First-principles data

crystal; symmetry; system; method; remark; result; experiment
Ag2O3; Fdd2, #43; -; GLLB-SC; -; calculated minimum direct band gap 1.515 eV; -
ZnSe; -; -; LDA; -; "a-axis lattice constant 5.556 Å; density 5.590 g/cm3; mean nearest-neighbour distance 2.406 Å; minimum distance from Zn to any other atom 2.406 Å"; a = 5.667 Å (cubic), density = 5.16 g/cm³
Ga2AlP3; P3m1, #156; -; LDA+SOC; -; hole effective mass (harmonic mean over directions) 0.249 mₑ; -
Ga3B3N5As; P3m1, #156; -; PET-OMat-S (machine-learned potential); doubtful: it includes the strain energy of another functional's geometry; formation energy -0.38 eV atom⁻¹; -
Al2PAs; R3m; -; PBE+D3(BJ); -; hole effective mass (harmonic mean over directions) 0.290 mₑ; -
Ta4VCr2N7; C2/m, #12; -; PBEsol; doubtful; "electronic density of states near the Fermi level (within about 0.4 eV) 0.491 states/eV per atom; spin polarization ratio near the Fermi energy -1.07 %; largest on-site spin moment 1.734 μ_B"; -
Ba2SrTi3O9; Cmmm, #65; uniaxially strained by +1.6% along [100]; r2SCAN; -; "longest O bond length in the first coordination shell 2.022 Å; mean ε_trans -0.349 %"; -
ordered LiBr0.5I0.5; R3m, #160; -; PET-OMat-S (machine-learned potential); -; volume 29.4 Å^3/atom; -
Pb2FeTaO6; Fm-3m, #225; ferromagnetic (111) planes stacked antiferromagnetically; r2SCAN; -; "largest on-site spin moment 3.948 μ_B; total energy with respect to the ferromagnetically initialised solution -29.84 meV per Fe atom"; Pb2FeTaO6 (alloy, R3m): ordered moment = 3.08 μB (for Fe, 10 K, neutron powder diffraction)
HgZn3S4; Pm; +1% biaxial strain in the (010) plane; PET-OMAD-S (machine-learned potential); -; lowest zone-centre optic mode frequency (negative when imaginary) 33.22 cm⁻¹; -
TiSiO4; C2; -; PBEsol; -; calculated energy band gap 3.90 eV; -
HfZrNi2Si4; Pm, #6; biaxially strained by -1.5% in the (001) plane; RPBE; -; electronic density of states near the Fermi level (within about 0.2 eV) 0.253 states/eV per atom; -
cubic perovskite LaAlO3; -; biaxially strained by -1% in the (001) plane; PET-MAD-S 1.6 (machine-learned potential); -; volume 10.6 Å^3/atom; unstrained LaAlO3 (Pm-3m): volume = 11.08 Å³/atom (diffraction)
Pb3Zr2O7; I4/mmm, #139; -; PBE; -; volume 15.5 Å^3/atom; -
LuBiAl2O6; R3, #146; under biaxial strain of +2.4% in the (0001) plane, other dimensions fixed; SevenNet-0 (machine-learned potential); -; "total energy per atom referenced to zero strain 16.25 meV/atom; mean in-plane normal stress in the tension-positive convention 9.687 GPa"; -
TiSiC2; P3m1; -1.6% uniaxial strain along [1-100]; PBE; -; calculated minimum direct band gap 0.938 eV; -
SnSiO4; Pc; +3% biaxial strain in the (001) plane; HSE06@PBE; -; calculated minimum direct band gap 5.164 eV; -
Li4NCl; R-3m, #166; biaxially strained by -3% in the (0001) plane; PBE; -; volume 12.2 Å^3/atom; -
ordered Mg0.8Cd0.2O; Immm, #71; -; PBEsol; -; "lowest zone-centre optic mode frequency (negative when imaginary) 105.2 cm⁻¹; mean electronic dielectric constant ε∞ 3.763; static refractive index n(0) averaged over directions 1.940"; -
MgCo3Ni3Sn6; Cmm2; -0.8% biaxial strain in the (001) plane; PBEsol; -; "a-axis lattice constant 5.254 Å; cell parameter along the b axis 9.087 Å; unit cell dimension c 8.485 Å; density 8.932 g/cm3; mean nearest-neighbour distance 2.630 Å; min. Ni–1NN distance 2.591 Å"; -
CdZnSc4O8; F-43m, #216; under an applied pressure of 20 GPa; WC; -; me* 0.43 mₑ; -
perovskite LaScO3; -; -; MACE-MPA-0 (machine-learned potential); without LO-TO splitting; highest-frequency Γ mode without LO–TO splitting 623 cm⁻¹; -
GaAlNP; P3m1, #156; biaxially strained by +1.6% in the (0001) plane; LDA; -; volume 15.3 Å^3/atom; -
ordered Mg0.25Zn0.75O; Pmm2, #25; uniaxially strained by +1.6% along [100]; rigid-ion Morse (force field); -; volume 11.8 Å^3/atom; -